Calculated properties

| crystal | space group | case | method | result | experiment |
|---|---|---|---|---|---|
| Y2Mn2Cm2O5Te2F2 | No. 5 | - | HSE06 | calculated bandgap energy 1.9 eV | - |
| Bi2CdO2F4 | I4mm | - | r2SCAN+rVV10 | net magnetization 0.0 μB/atom | - |
| GeSe (germanium(II) selenide) | No. 166 | - | r2SCAN+D4 | bulk modulus B 30 GPa | GeSe (Pnma): bulk modulus = 37.9 GPa |
| Mn4Tl4KCs7Br12Cl12 | No. 5 | - | HSE06 | calculated bandgap energy 0.9 eV | - |
| Hf2Si (dihafnium silicide) | No. 62 | - | r2SCAN | density 11.24 g/cc; signed distance to the hull of all other phases (positive above) 164 meV per atom; cohesive energy 6.42 eV/atom; Fermi-level density of states 0.75 per eV per atom | Hf2Si (C16, I4/mcm): density = 11.7 g/cm³ (X-ray density) |
| BeCO3 (beryllium carbonate) | No. 167 | (01-18) surface plane | r2SCAN | specific surface energy 0.2 J m⁻² | - |
| MgMo2N4 | R-3m | - | r2SCAN | density 6.76 g/cc; signed distance to the hull of all other phases (positive above) 11 meV per atom; cohesive energy 5.38 eV/atom | - |
| SrMgPF | P63mc | - | r2SCAN | net magnetization 0.0 μB/atom | - |
| kagome iron monostannide | - | - | r2SCAN | volume 18 Å³ per atom | volume = 18.15 Å³/atom (diffraction) |
| ScSb3Te6 | C2/m | - | r2SCAN+rVV10 | density 6.02 g/cc; signed distance to the hull of all other phases (positive above) 19 meV per atom; cohesive energy 3.20 eV/atom | - |
| Ga2Mn9Ti6Si | No. 182 | - | PBEsol | ΔHf -0.4 eV/atom | - |
| Y6Co13Cu5 | R-3m | - | PBEsol | bulk modulus B 140 GPa | - |
| Ru2SiO7 | P21 | - | r2SCAN+rVV10 | largest atomic magnetic moment 1.10 μ_B; magnetisation μ0M 0.00 T | - |
| In2S3 (indium sulphide) | No. 148 | - | r2SCAN | ΔHf -0.7 eV/atom | In2S3 (I41/amd): formation enthalpy = -355.6 kJ/mol, or -0.7371 eV/atom (298 K) |
| Bi5Ni2ScY2 | No. 6 | - | r2SCAN+rVV10 | volume 26 Å³ per atom | - |
| CoSc3As2(1 0 1) slab | No. 62 | spin polarization neglected | r2SCAN | specific surface energy 1.2 J m⁻² | - |